formula & space group & system & theory & result & expt. \\
\hline
Li2TaNbO6 & R-3 & at 6 GPa & PBEsol & cell length a 5.093 angstrom; cell parameter along the c axis 13.60 angstrom; crystallographic density D$_x$ 6.257 g/cc; mean nearest-neighbour distance 1.943 angstrom; shortest Ta nearest-neighbour distance 1.971 angstrom; longest Ta bond length in the first coordination shell 1.971 angstrom & - \\
BiInZnNi & P3m1, trigonal & +1.5% biaxial strain parallel to (0001) & PBEsol & cell length a 4.340 angstrom; cell parameter along the c axis 4.966 angstrom; crystallographic density D$_x$ 9.180 g/cc; mean nearest-neighbour distance 2.567 angstrom; shortest Bi nearest-neighbour distance 2.723 angstrom; longest Bi bond length in the first coordination shell 3.258 angstrom & - \\
copper tungstate & P$\bar{1}$, triclinic & under uniaxial strain of -1% in the [010] direction & PBE & cell length a 4.865 angstrom; length of lattice vector b 4.890 angstrom; cell parameter along the c axis 6.088 angstrom; crystallographic density D$_x$ 7.279 g/cc; mean nearest-neighbour distance 1.867 angstrom; shortest O nearest-neighbour distance 1.793 angstrom & CuWO4 (triclinic cuproscheelite, P-1): a = 4.709, b = 5.845, c = 4.884 Å (powder x-ray diffraction, on the paper's own axes); unstrained CuWO4 (P-1): density 7.5 g/cm³ (298 K) \\
AgNiCrF6 & C2/c & - & PBE+U & cell length a 10.28 angstrom; length of lattice vector b 10.50 angstrom; cell parameter along the c axis 7.225 angstrom; lattice parameter β (conventional cell) 134.6 ° & - \\